4H-ZnS, under biaxial strain of +1% in the (11-20) plane by WC → computed band gap Eg 1.78 eV [measured: unstrained ZnS (4H, P63mc): band gap = 3.85 eV]
tetragonal LuNb2Al4 (space group I4/mmm) by optB88-vdW → formation energy per atom -0.42 eV atom⁻¹
cubic GeC2N4 (space group Pn-3m) by WC → V/N 24.0 Å^3/atom
trigonal FeCoSi (space group P3m1), under biaxial strain of -1% in the (11-20) plane by PET-OMat-S (machine-learned potential) → V/N 10.8 Å^3/atom
Mo4Ru6CoNi (space group Cm), +1.5% uniaxial strain along [001] by r2SCAN meta-GGA → maximum distance from Ru to its first-shell neighbors 2.756 Å, average transverse strain -0.471 %
trigonal NiCuAl4 (space group P3m1) by MS-B86bl → electronic DOS in a window of about ±0.2 eV centered on the Fermi energy 0.338 states/eV per atom
rhombohedral InGaMgS4 (space group R3m) by GGA-PBEsol → C13 62.16 GPa, C33 87.12 GPa, C44 22.75 GPa, Poisson's ratio (Voigt–Reuss–Hill average) 0.400, polycrystalline longitudinal sound velocity 4.959 km/s, transverse wave speed cT in a polycrystalline solid 2.024 km/s
rhombohedral ordered AlP0.5As0.5 (space group R-3m) by SCAN+rVV10 → computed band gap Eg 0.57 eV
hexagonal ZrTe (space group P-6m2) by r2SCAN meta-GGA → V/N 24.3 Å^3/atom [measured: volume = 23.63 Å³/atom (diffraction)]
trigonal Al3NP2 (space group P3m1) by WC (remark: without LO-TO splitting) → maximum zone-center phonon frequency (no LO-TO splitting) 666 cm^-1
trigonal CdZrN2 (space group P3m1) by HSE06 hybrid DFT → θD^el 427.3 K
trigonal Sr2MgTe3 (space group P-3m1) by DD-PBE0 → computed Eg (direct) 2.825 eV
monoclinic CBr4 (space group C2/c), at 6 GPa by HSE06+D3(BJ) → computed Eg (direct) 3.617 eV
palmierite-type Ba3Nb2O8, under biaxial strain of +1% in the (0001) plane by HSE06+BSE → binding energy Eb of the lowest-energy direct exciton 1.214 eV, lowest bright exciton energy 5.074 eV, real part of the complex refractive index at 589 nm with excitonic effects 1.986
monoclinic BaAuAg (space group C2/m), uniaxial strain ε = -1.5% along [100] by r2SCAN meta-GGA → computed band gap Eg 0.00 eV
monoclinic MnV5B8 (space group C2) by GGA-PBEsol → smallest first-neighbour distance of boron 1.727 Å, maximum distance from B to its first-shell neighbors 1.755 Å
monoclinic YSc2Al2N5 (space group C2/m), under biaxial strain of -1% in the (001) plane by r2SCAN meta-GGA → maximum distance from Sc to its first-shell neighbors 2.300 Å, strain component in the direction normal to (001) 0.386 %
monoclinic AuAsTe (space group C2/c) by HSE06 hybrid DFT → V/N 26.8 Å^3/atom
trigonal InAl2N2As (space group P3m1), using the GaAl2N2As cell parameters by r2SCAN meta-GGA → imaginary part of the refractive index at 589 nm 2.136, n at 193 nm 1.704, imaginary part of the refractive index at 193 nm 1.582
tetragonal TmMn2Sn2 (space group I4/mmm) by PBEsol+U+SOC → electronic DOS in a window of about ±0.2 eV centered on the Fermi energy 1.133 states/eV per atom, largest local spin magnetic moment μ_spin 2.491 μB, largest single-atom μ_orb (magnitude) 1.789 μB
TiTaO4 (space group I41/a), at 20 GPa by r2SCAN meta-GGA → V/N 9.5 Å^3/atom
cubic YNi2 (space group Fd-3m) by GGA-PBEsol → V/N 14.7 Å^3/atom [measured: volume = 15.36 Å³/atom (diffraction)]
triclinic Cs4AuI2Cl (space group P-1) by GGA-PBEsol → computed Eg (direct) 3.313 eV
tetragonal Fe3GaZn2 (space group P4/mmm) by DFT-LDA (remark: doubtful: it relaxed to a cell whose proportions differ from the given one's by over 8%) → orbital contribution to the magnetic moment of the most magnetic element 0.064 μB, Poisson's ratio (Voigt–Reuss–Hill average) 0.348